Computed values

Ru-Mo-Ni-Cu compound Ru3Mo2NiCu2 (#21); GGA-PBE; DOS within ~0.2 eV of E_F 0.974 states/eV per atom
cadmium iodide CdI2, ultrathin sheet; HSE06@PBE; ionisation energy 6.95 eV
Sb2CO5 (#44); PBE+D3(BJ); hole conductivity effective mass (directional harmonic mean) 1.568 m_0
P, ultrathin sheet, strained +0.8% along both in-plane axes; vdW-DF-C09; min. optical phonon freq. at Γ (imag. as negative) 118.7 cm⁻¹
tin oxide SnO (#36); rev-vdW-DF2; a-axis lattice constant 4.600 Å; unit-cell parameter b 5.150 Å; c-axis lattice parameter 12.13 Å; theoretical density 6.230 g cm⁻³; mean nearest-neighbor separation 2.161 Å; closest interatomic contact involving tin 2.161 Å [measured: a = 5, b = 5.72, c = 11.12 Å (diffraction, on the paper's own axes); SnO (tP4, P4/nmm): density 6.45 g/cm³]
copper indium oxide CuInO2 (#160), uniaxial [11-20] strain of +1.5%, laterally clamped; GGA-PBEsol; DOS within ~0.2 eV of E_F 0.357 states/eV per atom; average Fermi velocity 1.655 10⁵ m/s
CdZnSSe (#156), using the HgZnSSe cell parameters; GGA-PBE; m_e* 0.09 m_0
NbMoReWS8 (Pmm2), -1% biaxial strain in the (010) plane; r2SCAN+D3(BJ); longest W bond length in the first coordination shell 2.411 Å; out-of-plane strain normal to (010) 0.183 %
Pb2ZrRuO6 (I4/m); GGA-PBE; heat of formation -1.74 eV atom⁻¹
ScInSi2O7 (#5), ε_biax = -1% in the (010) plane; GGA-PBEsol; hole conductivity effective mass (directional harmonic mean) 2.222 m_0; ΔE vs. the undeformed cell 2.008 meV per atom; average in-plane normal stress (+ tensile, − compressive) -2.510 GPa
CaMgAsI (#25); MS2; volume 36.6 Å3/atom
barium zirconium antimonide BaZrSb6 (#12), ε_biax = -2.4% in the (001) plane; GGA-PBE; calculated E_g 0.00 eV
TiGe2O6 (#5), ε_biax = +2.25% in the (001) plane; GGA-PBEsol; calculated minimum direct energy gap 4.195 eV
W3MoTe8 (Pm); PBE+D3(BJ); DOS within ~0.4 eV of E_F 0.313 states/eV per atom
ordered Mo0.5W0.5O3 (#99), ε_biax = -1.6% in the (001) plane; GGA-PBE; a-axis lattice constant 5.245 Å; c-axis lattice parameter 4.177 Å; theoretical density 5.430 g cm⁻³; mean nearest-neighbor separation 1.807 Å; d_min(W–first shell) 1.749 Å; longest W bond length in the first coordination shell 1.895 Å
W-Ta-Ir-Pt compound WTaIrPt (#25), at 4 GPa; SevenNet-0 (machine-learned potential); volume 15.7 Å3/atom
vanadium carbide VC (#187); GGA-PBEsol; min. optical phonon freq. at Γ (imag. as negative) 518.6 cm⁻¹
ordered In0.5Ga0.5P (#156), ε_biax = -3% in the (0001) plane; PBE0; calculated E_g 2.41 eV [measured: unstrained In0.5Ga0.5P (alloy, F-43m): band gap 1.98 eV]
RbCa4AsO3 (#187); PET-OMat-S (machine-learned potential); volume 25.1 Å3/atom
zirconium molybdenum sulfide ZrMoS4 (#187); SCAN; calculated E_g 0.00 eV
ordered WGe0.5Si1.5 (#39); PET-OMAD-S (machine-learned potential); volume 13.8 Å3/atom
K2TaNbO6 (Amm2), +0.75% biaxial strain in the (001) plane; GGA-PBEsol; a-axis lattice constant 4.012 Å; unit-cell parameter b 8.024 Å; c-axis lattice parameter 7.983 Å; theoretical density 5.791 g cm⁻³; mean nearest-neighbor separation 2.133 Å; d_min(Nb–first shell) 1.920 Å
Zr18Ni2Ge3Si (#47); GGA-PBE; volume 20.1 Å3/atom
ordered ZnSe0.5Te0.5 (#31); PBE+D3(BJ); relative energy E_rel (reference: P3m1 ordering) -7.127 meV per atom